crystal  space group  system  observed  functional  result
triclinic Li$_{7}$W$_{5}$O$_{16}$  P1  -  -  r2SCAN+U with independent particles and r2SCAN+U's gap  polarization anisotropy of the absorption onset 0.24 eV; ε$_{∞}$ (IPA) 5.08; abs. coeff. (589 nm) 3.68 per μm; theoretical maximum solar cell efficiency for a film 30 nm thick 6.0 %
trigonal Ga$_{2}$SeS  P3m1  -  Ga2SeS (alloy, P63/mmc): electronic permittivity = 6.21 (single-oscillator fit of optical refractive index)  r2SCAN with independent particles and HSE06's gap  polarization anisotropy of the absorption onset 0.01 eV; ε$_{∞}$ (IPA) 6.88; theoretical maximum solar cell efficiency for a film 500 nm thick 7.3 %; abs. coeff. (589 nm) 0.00 per μm
tetragonal Al$_{2}$GeSe  I-42d  gap: HSE06, wavelength: 589, thickness: 500  -  r2SCAN+rVV10 with independent particles and HSE06's gap  polarization anisotropy of the absorption onset 0.04 eV; abs. coeff. (589 nm) 0.04 per μm; theoretical maximum solar cell efficiency for a film 500 nm thick 10.1 %; ε$_{∞}$ (IPA) 8.98
trigonal Ti$_{2}$SnO$_{6}$  P-31m  gap: HSE06, wavelength: 193, thickness: 500  -  r2SCAN with independent particles and HSE06's gap  polarization anisotropy of the absorption onset 0.02 eV; abs. coeff. (193 nm) 73.52 per μm; theoretical maximum solar cell efficiency for a film 500 nm thick 0.0 %; ε$_{∞}$ (IPA) 5.12; ν$_{d}$ 20.7
Bi2Ga4O9  Pbam  gap: own, wavelength: 580, thickness: 500  -  r2SCAN with independent particles and r2SCANh's gap  polarization anisotropy of the absorption onset 0.25 eV; abs. coeff. (580 nm) 0.00 per μm; theoretical maximum solar cell efficiency for a film 500 nm thick 0.0 %; ε$_{∞}$ (IPA) 4.09; ν$_{d}$ 28.1
tetragonal Zn$_{2}$SeS  P-4m2  -  -  r2SCAN with independent particles and HSE06's gap  polarization anisotropy of the absorption onset 0.06 eV; ε$_{∞}$ (IPA) 5.64
monoclinic Ca$_{2}$TaMoO$_{6}$  P2$_{1}$/m  -  -  r2SCAN with independent particles and HSE06's gap  polarization anisotropy of the absorption onset 0.03 eV; ε$_{∞}$ (IPA) 5.93; theoretical maximum solar cell efficiency for a film 30 nm thick 11.6 %; abs. coeff. (589 nm) 0.00 per μm
A-site-ordered perovskite LaCu$_{3}$Cr$_{4}$O$_{12}$  -  -  -  r2SCAN+U with independent particles and r2SCAN+U's gap  polarization anisotropy of the absorption onset 0.00 eV; ε$_{∞}$ (IPA) 14.20; abs. coeff. (589 nm) 8.01 per μm; theoretical maximum solar cell efficiency for a film 30 nm thick 10.1 %